Calculated properties

Calculations on the (110) surface plane of FeCoNi₂B₂ [Fmm2, #42] (film thickness 7.2 Å) with DFT-PBEsol yield a magnetic moment per atom of 0.57 μB per atom.
Calculations on Ni [Fm3̄m, #225] with rev-vdW-DF2 yield a magnetic moment per atom of 0.59 μB per atom. Experimentally, it has a saturation moment per atom of 0.606 μB (extrapolated to 0 K).
With DFT-PBEsol, we obtain for CoCu₄ [C2/m, #12] a magnetic moment per atom of 0.28 μB per atom.
Calculations on a 2D slab of CdCl2-type NiI₂ (number of layers: 1) with rev-vdW-DF2 (remark: not the ground state) yield a magnetic moment per atom of 0.67 μB per atom.
With HSEsol, we obtain for the (100) surface plane of TiBrCl [P4/nmm, #129] (film thickness 11.5 Å) a magnetic moment per atom of 0.67 μB per atom.
With DFT-PBEsol, we obtain for L12 Ni₃Pd a magnetic moment per atom of 0.60 μB per atom. As measured, Ni0.75Pd0.25 (alloy, Fm-3m) has a saturation moment per atom of 0.59 μB.
Calculations on the (010) surface plane of VTiO₄ [Cmmm, #65] (film thickness 6.5 Å) with DFT-PBE yield a magnetic moment per atom of 0.17 μB per atom.
Calculations on the (11-20) surface of CdMnS2 [R3m] (6.1 Å film) with DFT-PBEsol (remark: not the ground state) yield a magnetic moment per atom of 1.25 μB per atom.